Computed values

Mg2CdIn2SiO8 (space group Cm) was studied in SevenNet-0 (machine-learned potential), where its formation energy equals -2.04 eV/atom.
Within PET-MAD-S 1.6 (machine-learned potential), hexagonal AlCu (space group #187) is found to have a volume of 13.3 Å³/atom. Measurements on AlCu (C2/m) find a volume of 14.03 Å³/atom (diffraction).
Within GGA-PBEsol, Zn at the Li position (ZnLi) in cubic LiBaF₃ (space group #221) (1 in 8) is found to have a substitution energy of 5.94 eV.
Within r²SCAN, cubic SrCa₄La₃ (space group #229) is found to have a volume of 41.9 Å³/atom.
A neutral missing Cs atom (VCs) (site 2 of 2) in orthorhombic Cs₂Rb₂Cl₃Br (space group #25) (under +0.8% of biaxial strain in the (100) plane ({110} on the underlying tetragonal axes), 32-atom cell, from the pure elements) was studied in DFT-LDA (remark: doubtful: it includes the strain energy of another functional's geometry), where its formation energy equals 4.93 eV.
Within RPBE, a 2D sheet of SnGeTeSe is found to have a calculated band gap of 0.67 eV.
A neutral Bi-on-Sc antisite in ScBiFe2O6 (space group R3) (40-atom cell) was studied in GGA-PBE, where its net spin moment of the cell equals 0.000 μB and its largest spin moment on one atom equals 3.708 μB.
Within GGA-PBEsol, orthorhombic InGa₂N₃(0 1 0) (space group #44) (20.0 Å film) is found to have an ionization potential of 5.89 eV.